As measured, HfMo2 (Fd-3m) has a = 7.55 Å (diffraction). cubic Laves phase HfMo₂ was studied in DFT (r2SCAN), where its lattice constant a equals 7.552 Å.

As measured, CuI (F-43m) has a longitudinal speed of sound of 2.797 km/s (zincblende, single crystal, 300 K, Hill average of single-crystal constants, ultrasonic pulse) and a Debye temperature of 181 K (zincblende). γ-copper(I) iodide was studied in DFT (r2SCAN), where its longitudinal speed of sound equals 3.35 km/s, its transverse speed of sound equals 1.65 km/s and its Debye temperature equals 181 K.

As measured, V (Im-3m) has a shear modulus of 48 GPa (bcc), a Young's modulus of 127 GPa, a Poisson's ratio of 0.36 (293 K), a C11 of 229 GPa (single crystal, 300 K) and a C12 of 120 GPa (298 K, ultrasonic pulse superposition). bcc vanadium was studied in vdW-DF3-opt2, where its isotropic shear modulus equals 28.8 GPa, its isotropic Young's modulus equals 82.3 GPa, its isotropic Poisson's ratio equals 0.428, its elastic constant C11 equals 281 GPa, its elastic constant C12 equals 146 GPa and its elastic constant C13 equals 146 GPa.

In experiments on YMnO3 (P63cm), a = 6.139, c = 11.39 Å (hexagonal). h-yttrium manganite [P6₃cm, #185] was studied in SCAN, where its lattice constant a equals 6.101 Å and its lattice constant c equals 11.428 Å.

Experiment gives GdMnO3 (Pnma) a Debye temperature of 474 K (calorimetric, approximate, from low-temperature specific heat). gadolinium manganite [Pnma, #62] was studied in vdW-DF2, where its longitudinal speed of sound equals 5.47 km/s, its transverse speed of sound equals 2.99 km/s and its Debye temperature equals 423 K.

In the lab, CaTe (Fm-3m) shows a formation enthalpy of -63 kcal/mol. Within r2SCAN, corrected for spin-orbit coupling, rock-salt CaTe [Fm-3m] is found to have a formation energy of -1.92 eV/atom.

In experiments on Fe2MnSi (Fm-3m), the volume is 10.92 Å³/atom (diffraction). Heusler Fe₂MnSi was studied in PET-OMATPES (a learned potential that was trained on r2SCAN), at its own relaxed structure and not DFT's, where its volume equals 10.7 Å³/atom.

In experiments on CoTiO3 (R-3), the electronic permittivity is 5.18 (ilmenite, single crystal, in the basal plane, 300 K, far-infrared reflectivity fit). CoTiO3 [R-3] (on the r2SCAN+U structure) was studied in hybrid DFT (HSE06) (remark: on the structure from r²SCAN+U), where its electronic permittivity equals 5.16.